DFT results

Formula	Symmetry	Case	Theory	Remark	Result	observed
ordered Ti2BiSb2.5As0.5	Amm2	-1.2% equibiaxial strain in (010)	PET-OMat-S (machine-learned potential)	-	volume 21.7 Å³ per atom	-
Sc4AsSe3	Cmmm	+1% equibiaxial strain in (001)	DFT-r2SCAN	-	density of states within about 0.2 eV of the Fermi level 0.485 states/eV per atom; energy relative to the unstrained cell 2.012 meV/atom; mean in-plane stress, positive in tension 1.573 GPa	-
barium disilicide	P6/mmm	ε_[11-20] = -1%, uniaxial	MACE-MPA-0 (machine-learned potential)	without LO-TO splitting	highest zone-center phonon 314 cm⁻¹	BaSi2 (orthorhombic, Pnma): highest zone-centre phonon = 486 cm⁻¹ (film, Raman microscopy)
Hg3In3As2PSe3	Cm	+4.5% biaxial strain in the (010) plane	DFT-PBEsol	-	volume 29.5 Å³ per atom	-
lanthanum fluoride selenide	R-3m	-	DFT-PBEsol	-	electron effective mass 0.80 electron masses	-
Co2FeAl	Fm-3m	ε_[001] = -1.2%, uniaxial	DFT-r2SCAN	-	magnetic moment 1.25 μB per atom	unstrained Co2FeAl (Fm-3m): saturation moment per atom = 1.38 μB (at 4.2 or 5 K)
HfPdCuGa2	I-4m2	-	DFT (LDA)	-	density of states within about 0.2 eV of the Fermi level 0.665 states/eV per atom	-
SrPd2Al3	P6/mmm	-	DFT-PBEsol	-	density of states within about 0.2 eV of the Fermi level 0.605 states/eV per atom; shear modulus (Hill average) 47.14 GPa; Young's modulus (Hill average) 121.6 GPa; elastic constant C11 143.8 GPa; elastic constant C12 49.63 GPa; elastic constant C13 77.70 GPa	-
ordered Al0.5In0.5Se	P4/mmm	-	MACE-MPA-0 (machine-learned potential)	-	volume 23.5 Å³ per atom	-
ordered BeCdS0.5Te1.5	P-4m2	-	DFT-HSE06	-	theoretical band gap 1.79 eV	-
Mg2SiO4	I-42d	-	DFT-PBEsol	-	lowest optical phonon at the zone centre (negative if imaginary) 123.0 cm⁻¹; mean lattice thermal conductivity at 300 K 7.245 W/(m K); lattice thermal conductivity across the c axis at 300 K 7.369 W/(m K); lattice thermal conductivity along the c axis at 300 K 6.997 W/(m K); mean lattice thermal conductivity at 300 K with a single isotope of each element 7.302 W/(m K)	Mg2SiO4 (forsterite, Pnma): thermal conductivity = 3.3 W/(m K) (ceramic), thermal conductivity = 5.06 W/(m K), thermal conductivity = 5.06 W/(m K) (293 K)
Ca4AsPO	I4mm	-	DFT-r2SCAN	-	volume 22.1 Å³ per atom	-